DFT results

Nb₅S₄ in I4/m, #87 / r2SCAN / electrical resistivity due to phonon scattering at 300 K in the direction of highest conductivity (r²SCAN plus any spin-orbit coupling correction) 76.15 μΩ·cm
GaSbTe in Pnma, #62, temperature: 900, bands: hse06, carriers: holes, doping: 19 / strained cells' levels (r2SCAN, without spin-orbit coupling) / deformation potential E_def of the valence band 2.3 eV
SrSn₂S₃ in Imm2, #44 / r2SCAN+rVV10 with independent particles and HSE06's gap, where absorption reaches 1 per μm / threshold energy hν for an absorption coefficient of 1 per micron 0.73 eV
Mn2Al8C5 in R-3m / Meep, on r2SCAN / extinction ratio of the wire grid at 248 nm 51.2 dB / wire-grid polarizer transmittance at 248 nm 40 %
Nd4Ti3O12 in R-3 / r2SCAN / enthalpy of formation -3.59 eV atom⁻¹
LiZn₂GaO₄ in Pmn2₁, #31, temperature: 300 / Boltzmann equation in PET-MAD, on a structure that the potential relaxed and DFT didn't / mean LTC at 300 K (phonon Boltzmann equation, machine-learned force field) 19.70 W m-1 K-1 / phonon thermal conductivity in the direction of highest conductivity at 300 K from Boltzmann transport calculations with an ML potential 19.91 W m-1 K-1 / κ_L along the lowest-κ direction at 300 K (MLIP, BTE) 19.34 W m-1 K-1 / max/min LTC anisotropy at 300 K (MLIP-BTE) 1.03 / directionally averaged lattice thermal conductivity κ_L of the isotopically pure crystal at 300 K from the phonon BTE with an ML potential 20.56 W m-1 K-1 / avg. phonon linewidth/frequency (300 K, BTE, ML potential) 1.02 %
MnSi₃P₅ in P1, #1 / HSE06 / calculated E_g^dir 1.85 eV
Ag₂MgGeTe₄ in I-4, #82 / phonons at Γ and the response to a field (r2SCAN) / ε_static as supplied to AMSET 11.8 / effective phonon energy for polar optical scattering 21 meV
Cs2Ni3HfTe6 in R-3m / r2SCAN / total magnetic moment per atom 0.00 μ_B/atom
BaNiO3 in P63cm / LDA / enthalpy of formation -2.03 eV atom⁻¹
Cs₂NaNi₂PtRhTe₆ in C2/m, #12 / r2SCAN+rVV10 / total magnetic moment per atom 0.00 μ_B/atom
BiB₃O₆ in C222₁, #20 / HSE06 / calculated band gap 5.21 eV [lab value: BiB3O6 (C2): band gap 4.55 eV (single crystal)]
HfSnO₄ in P2/c, #13, temperature: 300 / Boltzmann equation in r2SCAN / Tr(κ_L)/3 (r2SCAN, T = 300 K) 15.8 W m-1 K-1 / smallest eigenvalue of the κ_L tensor at 300 K (r2SCAN-BTE) 12.79 W m-1 K-1 / lattice thermal conductivity anisotropy ratio κ_max/κ_min at 300 K (BTE, r2SCAN) 1.42 / average phonon broadening relative to mode frequency at 300 K from the BTE with the r2SCAN functional 1.08 % / coherence fraction κ_C/(κ_P + κ_C) at 300 K from r2SCAN BTE calculations 1.94 %
BaPbHf2(BO3)4 in R32 / r2SCAN / shear modulus of elasticity 40 GPa / Young's modulus 106 GPa
Si₁₆C₁₅N in I-43m, #217 / r2SCAN / difference in %R between polarizations (λ = 633 nm) 0 points / average interband ε_2 from 800 to 2500 nm 0.2 / average 700–1350 nm optical absorption per particle volume for a small spherical nanoparticle in water 16.7 μm² per μm³ / average 400–700 nm optical absorption per particle volume for a small spherical nanoparticle in water 0.8 μm² per μm³
LiMn2Te3 in P6322, double counting: fixed, bands: r2scan, kelvin: 600, wavelength: 5000 / r2SCAN+DMFT at 600 K with no U on the anions and a fixed double counting / paramagnetic gap from the DMFT optics calculation 0.0 eV / reflectance at a wavelength of 5000 nm from dynamical mean-field theory 76 % / DMFT-calculated linear absorption coefficient for 5000 nm light 18.3 per μm / ∫σ_DMFT(ω)dω/∫σ_band(ω)dω for ħω below 0.5 eV 98 % / flat-surface solar absorptivity calculated by DMFT 54 % / DMFT-calculated visible light transmission (VLT) through a 10 nm metal layer 42 %